DFT results

Task: estimate the HSE06 result for cubic BAs (F-43m) (under 12 GPa pressure).
Answer: theoretical energy band gap 1.78 eV
In experiments on BAs (F-43m) at ambient pressure, the band gap is 1.8 eV (approximate value).

Task: estimate the HSE06 result for In2 Sn1 Te1 (I-42d).
Answer: theoretical energy band gap 0.25 eV

Q: What does HSE06 give for Mn1 Ta2 (P21/m)?
A: The theoretical energy band gap is 0.00 eV.

Task: estimate the r²SCAN result for Ga1 O4 Ta1 (Cmmm).
Answer: theoretical energy band gap 2.48 eV
Experimentally, Ga1 O4 Ta1 (P2/c) has a band gap of 4.61 eV (powder, diffuse reflectance).

Task: estimate the OFR2 result for Si6 Ta1 V2 (C222).
Answer: theoretical energy band gap 0.00 eV

Q: What does LDA give for V2Pd5Rh (I4/mmm)?
A: The theoretical energy band gap is 0.00 eV.

Task: estimate the HSE06+D3(BJ) result for N6 Zn1 (P21/c) (-0.75% axial strain in the [010] direction).
Answer: theoretical energy band gap 5.00 eV

Q: What does r²SCAN give for Sc3Co6ZnIn2 (C2/m)?
A: The theoretical energy band gap is 0.00 eV.